First-principles data

NbV4B6 (Cmmm) was studied in r2SCAN, where its shear modulus equals 240 GPa and its Young's modulus equals 564 GPa.
Within r2SCAN, monoclinic Ta₄CN (C2/m, #12) is found to have a shear modulus of 139 GPa and a Young's modulus of 358 GPa.
zinc-blende magnesium selenide was studied in r2SCAN, where its electronic permittivity by r2SCAN equals 4.24. In experiments on MgSe (rock-salt, Fm-3m), the electronic permittivity is 5.95.
Within r²SCAN+rVV10, AlSb (aluminum antimonide) is found to have a volume of 29 Å³/atom. Experiment gives it a volume of 28.86 Å³/atom (diffraction).
Within HSE06, rhombohedral B₁₈O₂₁N₄ (R32, #155) is found to have a net magnetic moment of 0.0 μB/atom.
Within r²SCAN+rVV10, cubic P₄S₆ (tetraphosphorus hexasulfide) (F4̄3m, #216) is found to have a shear modulus of 7 GPa and a Young's modulus of 18 GPa.
Within r2SCAN, trigonal LiNb₂O₄ (P3̄m1, #164) is found to have a bulk modulus of 95 GPa.
Within r2SCAN, tetragonal Li₂YAlS₄ (I4̄2m, #121) is found to have a bulk modulus of 52 GPa.
hexagonal LiHf₃B₈ (P6/mmm, #191) was studied in r2SCAN, where its net magnetic moment equals 0.0 μB/atom.
Within r²SCAN, from the optical spectrum, trigonal DyCu₂P₂ (P3̄m1, #164) is found to have a plasma energy of the free electrons of 4.94 eV.
Rb4Bi3SbF16 (P1) (no spin) was studied in r2SCAN, where its volume equals 17 Å³/atom.
Within BEEF-vdW against the same mixture relaxed again, tetragonal Li₂CuTaTe₄ (P4̄2m, #111) (compare: mixture) is found to have an energy in BEEF-vdW above the mixture of its competing phases of 22 meV per atom.
Within r²SCAN+D4, rhombohedral ScSi₃Te₆ (R3, #146) is found to have a volume of 30 Å³/atom.
Within r2SCAN, tetragonal Hf₃SiO₈ (I4̄2m, #121) is found to have a density of 9.07 g/cm³, an energy above competing phases of 58 meV/atom and a cohesive energy of 7.44 eV/atom.
Within r²SCAN+rVV10, tetragonal K₂In₂BiSb (P4/nmm, #129) is found to have a width of the hyperbolic range of photon energy of 0.61 eV, a chroma C* of 7, a lightness L* of 73, a redness a* of -4, a yellowness b* of 6 and a least plasma energy over polarisations of 0.66 eV.
YAP (yttrium orthoaluminate) (temperature: 300, grain: 20) was studied in Boltzmann equation in r²SCAN, where its mean lattice thermal conductivity at 300 K by the Boltzmann equation in r2SCAN equals 11.38 W/(m K), its lattice thermal conductivity in its worst direction at 300 K by the Boltzmann equation in r2SCAN equals 9.90 W/(m K), its ratio of the best direction's lattice thermal conductivity to the worst's at 300 K by the Boltzmann equation in r2SCAN equals 1.27, its mean width of the phonons, as a share of their frequency, at 300 K by the Boltzmann equation in r2SCAN equals 1.53 %, its share of the lattice thermal conductivity that is tunnelling between modes at 300 K by the Boltzmann equation in r2SCAN equals 5.29 % and its mean lattice thermal conductivity in r2SCAN at 300 K in grains of 20 nm equals 4.1 W/(m K). As measured, it has a thermal conductivity of 11 W/(m K) (orthorhombic, single crystal, 300 K, undoped).
hexagonal WTeSe (P6₃mc, #186) (carriers: holes) was studied in PBEsol, with the gap widened to HSE06's, where its electronic permittivity with the gap widened to HSE06's equals 14.1 and its static permittivity with the gap widened to HSE06's equals 14.8.
orthorhombic lithium gallium sulfide was studied in r2SCAN, where its net magnetic moment equals 0.0 μB/atom.
a γ-YDS(100) slab (P2₁/c, #14) was studied in r2SCAN (remark: perhaps lowered by a distortion), where its surface energy equals 1.2 J/m2.
Within r2SCAN, orthorhombic Li₃Cu (Pnma, #62) is found to have a calculated band gap of 0.0 eV.
Within phonons alone in PBEsol, with the spins held in order, at 300 K, hexagonal Fe₃AlSn₂ (P6/mmm, #191) is found to have a phonon-limited resistivity at 300 K of 24.02 μΩ cm and a phonon-limited mean free path of electrons at 300 K of 10.4 nm.
Within PBEsol, a hexagonal Y₃Al₅Si(0001) slab (P6̄2m, #189) is found to have a surface energy of 1.4 J/m2.
La2SiO5 (P21/c) was studied in PBEsol, where its density equals 5.55 g/cm³ and its energy above competing phases equals -33 meV/atom.
Within HSE06, intrinsic part, bands filled at 300 K, trigonal HfBi₆Te₂ (P3̄m1, #164) is found to have a spin Hall conductivity in HSE06 of 138 ħ/e S/cm and a spin Hall conductivity in HSE06 with the spin along its own flow of 123 ħ/e S/cm.